First-principles data

Formula	Symmetry	Case	Method	Remark	Result	experiment
Ag2SbAlTe4	I-4, No. 82	Zn-for-Ag substitution (site 2 of 2), 1 in 10	r²SCAN	doubtful: the moment doesn't fit the electron count, so bands are partly filled on this k-mesh	calculated maximum gap around the Fermi energy 0.741 eV; calculated ε(lowest unoccupied) − ε(highest occupied) 0.000 eV	-
titanium trisulphide	P2_1/m, No. 11	W-for-Ti substitution, 1 in 8	HSE06+D3(BJ)	doubtful	calculated maximum gap around the Fermi energy 0.646 eV	undoped TiS3 (P21/m): optical gap = 1.0 eV (rounded literature value)
MoO3	Pnna	-	DD-r2SCANH	-	calculated maximum gap around the Fermi energy 3.228 eV; calculated ε(lowest unoccupied) − ε(highest occupied) 3.228 eV	MoO3 (Pnma): band gap = 2.9 eV
tetragonal AIS	-	Rh-for-Ag substitution, 1 in 8	HSE06	-	calculated maximum gap around the Fermi energy 0.883 eV; calculated ε(lowest unoccupied) − ε(highest occupied) 0.000 eV; total magnetic moment per cell 2 μ_B; highest spin moment of any atom 1.397 μ_B	undoped AgInS2 (chalcopyrite, I-42d): band gap = 1.9 eV (298 K, low-temperature form)
GaMg2SbN4	Pmn2_1, No. 31	Hg-for-Ga substitution, 1 in 4	RS-DDH	doubtful	calculated maximum gap around the Fermi energy 1.273 eV	-
RhAl11O18	P1, No. 1	middle pair	HSE06	doubtful: the cells may differ in a second way, such as a distortion that only some of them made, so their differences needn't come from the stated change	calculated maximum gap around the Fermi energy 3.288 eV; calculated ε(lowest unoccupied) − ε(highest occupied) 3.288 eV; pair association energy (negative favors association) 1.823 eV	-
AlIn2PAs2	P3m1, No. 156	Si-for-As substitution (site 3 of 4), 1 in 16	TPSSh	doubtful	calculated maximum gap around the Fermi energy 0.626 eV	-
orthorhombic lanthanum indium oxide	-	Re-for-In substitution, 12.5% Re	HSE06	-	calculated maximum gap around the Fermi energy 2.255 eV; calculated ε(lowest unoccupied) − ε(highest occupied) 1.171 eV; total magnetic moment per cell 2 μ_B; highest spin moment of any atom 1.223 μ_B	-
Cd5Mg3Te8	Pm, No. 6	neutral vacant Mg site (site 1 of 3), 32-atom cell	DSH	-	calculated maximum gap around the Fermi energy 1.399 eV; total magnetic moment per cell 2 μ_B; highest spin moment of any atom 0.375 μ_B	-
CrCa2N3	P-1, No. 2	-	B3PW91	-	calculated maximum gap around the Fermi energy 2.400 eV; calculated ε(lowest unoccupied) − ε(highest occupied) 2.400 eV	-
Pb8Se3Te5	P-4m2, No. 115	Al-for-Pb substitution (site 1 of 4), 1 in 16	r²SCAN	-	calculated maximum gap around the Fermi energy 0.592 eV; calculated ε(lowest unoccupied) − ε(highest occupied) 0.000 eV	-
Cd3Zn2S5	Imm2	neutral Cd vacancy (site 1 of 2), 30-atom cell	optB88-vdW	-	calculated maximum gap around the Fermi energy 1.353 eV; calculated ε(lowest unoccupied) − ε(highest occupied) 0.000 eV	-
MnTlAsI6	P312, No. 149	neutral I interstitial, 27-atom cell	HSE06	-	calculated maximum gap around the Fermi energy 1.347 eV; calculated ε(lowest unoccupied) − ε(highest occupied) 0.853 eV; total magnetic moment per cell 14 μ_B; highest spin moment of any atom 4.501 μ_B	-
MgZnO2	Pmc21	-	DD-RSH-CAM	-	calculated maximum gap around the Fermi energy 5.326 eV; calculated ε(lowest unoccupied) − ε(highest occupied) 5.326 eV	MgZnO2 (alloy, P63mc): band gap = 4.5 eV (film)
Bi2Si3O9	P6_3/m, No. 176	B-for-Si substitution, 1 in 6	HSE06	-	calculated maximum gap around the Fermi energy 4.567 eV; calculated ε(lowest unoccupied) − ε(highest occupied) 0.000 eV	-
MoWS2Se2	P-6m2, No. 187	-	HSE06+D3	-	calculated maximum gap around the Fermi energy 0.800 eV; calculated ε(lowest unoccupied) − ε(highest occupied) 0.800 eV	MoWS2Se2 (alloy, P63/mmc): optical gap = 1.74 eV (nanostructure, UV-Vis absorbance)
In4AlPAs4	Cm	neutral Al-on-In antisite (site 4 of 4), 30-atom cell	vdW-DF-C09	-	calculated maximum gap around the Fermi energy 0.301 eV; calculated ε(lowest unoccupied) − ε(highest occupied) 0.301 eV	-
PtSn4S8Se2	Cm, No. 8	P-for-Se substitution (site 2 of 2), 1 in 4	HSE06+D3(BJ)	-	calculated maximum gap around the Fermi energy 0.782 eV; calculated ε(lowest unoccupied) − ε(highest occupied) 0.457 eV; total magnetic moment per cell 1 μ_B; highest spin moment of any atom 0.424 μ_B	-
Zn4Hg3Te7	P1, No. 1	In-for-Zn substitution (site 2 of 4), 1 in 8	HSE06	-	calculated maximum gap around the Fermi energy 0.724 eV; calculated ε(lowest unoccupied) − ε(highest occupied) 0.000 eV	-
Al3InN4	Cmmm, No. 65	-	evGW0@r2SCAN	-	calculated maximum gap around the Fermi energy 4.531 eV; calculated ε(lowest unoccupied) − ε(highest occupied) 4.531 eV	-
SnGeSi2O8	P2	-	DD-RSH-CAM	-	calculated maximum gap around the Fermi energy 6.809 eV; calculated ε(lowest unoccupied) − ε(highest occupied) 6.809 eV	-
Ga4In3P3As4	R3m, No. 160	-	r2SCANh	-	calculated maximum gap around the Fermi energy 0.799 eV; calculated ε(lowest unoccupied) − ε(highest occupied) 0.799 eV	-
Mg3BN3	P63/mmc	Cr substituting for B, 1 in 8	DSH	-	calculated maximum gap around the Fermi energy 2.134 eV; calculated ε(lowest unoccupied) − ε(highest occupied) 2.134 eV; total magnetic moment per cell 3 μ_B	-
Ba3SiO	Imma, No. 74	neutral vacant O site, 30-atom cell	HSE06	-	calculated maximum gap around the Fermi energy 0.336 eV; calculated ε(lowest unoccupied) − ε(highest occupied) 0.000 eV	undoped Ba3SiO (orthorhombic inverse perovskite, Pnma): band gap = 0.62 eV (ceramic, 300 K, diffuse reflectance)
Ruddlesden-Popper Mn2Sr3O7	-	-	PBE0	not the ground state	calculated maximum gap around the Fermi energy 1.565 eV; calculated ε(lowest unoccupied) − ε(highest occupied) 1.565 eV; highest spin moment of any atom 2.662 μ_B	-
cubic TiS2	Fd-3m	Hf substituting for Ti, 1 in 16	GFN1-xTB (tight binding)	-	calculated maximum gap around the Fermi energy 0.277 eV; calculated ε(lowest unoccupied) − ε(highest occupied) 0.277 eV	undoped TiS2 (CdI2 type, P-3m1): band gap = 0.3 eV (single crystal)
orthorhombic dibarium silicate	Pnma, No. 62	Y-for-Ba substitution (7-fold site), 1 in 8	HSE06	-	calculated maximum gap around the Fermi energy 6.017 eV; calculated ε(lowest unoccupied) − ε(highest occupied) 0.000 eV	-
In4PAs3	P2221	-	HISS	-	calculated maximum gap around the Fermi energy 1.059 eV; calculated ε(lowest unoccupied) − ε(highest occupied) 1.059 eV	-
PdCs2S2	Immm, No. 71	Cl-for-S substitution, 1 in 14	r²SCAN	doubtful: the cell's symmetry or starting geometry may have kept it from a lower structure	calculated maximum gap around the Fermi energy 0.617 eV; calculated ε(lowest unoccupied) − ε(highest occupied) 0.365 eV	-
Zn2HgSe3	P3m1, No. 156	-	PBE0-1/3	-	calculated maximum gap around the Fermi energy 2.040 eV; calculated ε(lowest unoccupied) − ε(highest occupied) 2.040 eV	-
GaIn2N3	R3, No. 146	-	DSH	-	calculated maximum gap around the Fermi energy 1.321 eV; calculated ε(lowest unoccupied) − ε(highest occupied) 1.321 eV	-
AgLa5S8	I-4, No. 82	neutral vacant S site (site 2 of 2), 28-atom cell	RS-DDH	-	calculated maximum gap around the Fermi energy 1.812 eV; calculated ε(lowest unoccupied) − ε(highest occupied) 1.812 eV	-